DFT results

In the lab, MgTiO3 (R-3) at ambient pressure shows a band gap of 3.7 eV (298 K). PBE+D2 predicts that geikielite (MgTiO3) (R-3) (at 5 GPa) has a calculated smallest valence-to-conduction band gap at the same k-point of 3.718 eV.
HSE06@PBE predicts that Sr2ZrGeO6 (Fm-3m, No. 225) (at a pressure of 5 GPa) has a calculated smallest valence-to-conduction band gap at the same k-point of 6.407 eV.
GW (G0W0@PBE) predicts that ferroselite (FeSe2) (remark: doubtful) has a calculated smallest valence-to-conduction band gap at the same k-point of 0.843 eV.
HSE06 gives a nanosheet of ordered InTe0.5Se0.5 (-2% in-plane uniaxial strain perpendicular to the shortest lattice vector) a calculated smallest valence-to-conduction band gap at the same k-point of 1.819 eV.
PBE0@PBE gives Li2PNbS6 (R3, No. 146) (+2% strain along the [1-100] axis, no transverse cell relaxation) a calculated smallest valence-to-conduction band gap at the same k-point of 2.416 eV.
In the lab, GeSe (orthorhombic layered, Pnma) shows a smallest direct gap of 1.21 eV (300 K, photoreflectance). HSE06@PBE predicts that rhombohedral GeSe (remark: doubtful: the step to a band edge, which was taken from another method's bands, may not hold here) has a calculated smallest valence-to-conduction band gap at the same k-point of 0.307 eV.
HSE06@PBE predicts that GaTaO4 (Cmc21) (+2% biaxial strain in the (010) plane) has a calculated smallest valence-to-conduction band gap at the same k-point of 4.014 eV.
HSE03 predicts that ScInO3 (R-3c, No. 167) has a calculated smallest valence-to-conduction band gap at the same k-point of 3.125 eV.
r²SCANh gives LuSc3Ga2Al2O12 (R3, No. 146) (uniaxially strained by +2.4% along [0001]) a calculated smallest valence-to-conduction band gap at the same k-point of 5.771 eV.
LDA gives SrPbSn2O6 (P4/mmm, No. 123) a calculated smallest valence-to-conduction band gap at the same k-point of 1.843 eV.
HSE06 predicts that In4Ga3P6As (Cm) has a calculated smallest valence-to-conduction band gap at the same k-point of 1.587 eV.
HSE06 predicts that ordered Si0.5Sn0.5 (Pmma, No. 51) has a calculated smallest valence-to-conduction band gap at the same k-point of 0.202 eV.
HSE06 predicts that Zn2Cd2SeTe3 (C2, No. 5) has a calculated smallest valence-to-conduction band gap at the same k-point of 1.755 eV.
HSE06 predicts that MgCoGeO4 (Imma) has a calculated smallest valence-to-conduction band gap at the same k-point of 3.592 eV and a maximum spin magnetic moment on a single atom of 2.497 μB.
Experimentally, ZrO2 (tetragonal, P42/nmc) has a smallest direct gap of 5.87 eV (film, nanostructure, 5 nm layers in Al2O3 nanolaminate, Al2O3 absorption subtracted, optical transmission and reflection). GW (G0W0@PBE) predicts that tetragonal ZrO2 ((110)-plane biaxial strain: +0.75%) has a calculated smallest valence-to-conduction band gap at the same k-point of 5.554 eV.
PBEsol0 gives GeSi3 (P3m1) (+1% biaxial strain in the (10-10) plane) a calculated smallest valence-to-conduction band gap at the same k-point of 2.105 eV.
PBE predicts that HfZrGe2O8 (I-4) (-1.5% uniaxial strain along [110], other dimensions held) has a calculated smallest valence-to-conduction band gap at the same k-point of 4.146 eV.
HSE06 predicts that KMgLaH6 (P3m1) has a calculated smallest valence-to-conduction band gap at the same k-point of 3.835 eV.
HSE06@PBE predicts that In2BN3 (P3m1) has a calculated smallest valence-to-conduction band gap at the same k-point of 1.166 eV.
PBE predicts that WTiO4 (C2/m) (-1.5% biaxial strain in the (001) plane) (remark: doubtful: the gap is so narrow that the bands may be crossed or inverted) has a calculated smallest valence-to-conduction band gap at the same k-point of 0.571 eV.
HSE06@PBE predicts that BaSrHfSnO6 (F-43m, No. 216) has a calculated smallest valence-to-conduction band gap at the same k-point of 5.884 eV.
PBE gives Sr2AgInO4 (P4/mmm, No. 123) (lattice parameters set to Ba2AgInO4 values) a calculated smallest valence-to-conduction band gap at the same k-point of 1.276 eV.
HSE06 predicts that HfPtSe4 (P2/m, No. 10) (remark: doubtful) has a calculated smallest valence-to-conduction band gap at the same k-point of 1.195 eV.
LDA predicts that CsAu (Pm-3m, No. 221) (uniaxially strained by -1.5% along [111]) has a calculated smallest valence-to-conduction band gap at the same k-point of 0.988 eV.
PBEsol gives ordered Mg0.6Cd0.4O (I4/mmm, No. 139) a calculated smallest valence-to-conduction band gap at the same k-point of 2.076 eV.
LDA predicts that CuPt-ordered Ga0.5Al0.5As (at a pressure of 1 GPa) has a calculated smallest valence-to-conduction band gap at the same k-point of 0.599 eV.
GW (G0W0@PBE) predicts that K2SnCl6 (Fm-3m, No. 225) (uniaxially strained by +2.4% along [110]) has a calculated smallest valence-to-conduction band gap at the same k-point of 4.664 eV.
Experimentally, CrO3 (Ama2) has a band gap of 2.0 eV. r2SCAN predicts that CrO3 (Ama2) has a calculated smallest valence-to-conduction band gap at the same k-point of 2.173 eV.
HSE06@PBE predicts that ordered Al0.5Ga0.5N (P3m1, No. 156) ((11-20)-plane biaxial strain: -3%) has a calculated smallest valence-to-conduction band gap at the same k-point of 4.458 eV.
GW (G0W0@PBE) predicts that SrPbTi2O6 (P4mm, No. 99) has a calculated smallest valence-to-conduction band gap at the same k-point of 3.500 eV.
HSE06@PBE predicts that a nanosheet of MoW3Se6Te2 (in-plane uniaxial ε = +2%, ⊥ shortest lattice translation, other dimensions kept constant) has a calculated smallest valence-to-conduction band gap at the same k-point of 1.810 eV.
HSE06@PBE predicts that Li6ZnO4 (P42/nmc, No. 137) ((001)-plane biaxial strain: +1.5%) has a calculated smallest valence-to-conduction band gap at the same k-point of 5.155 eV.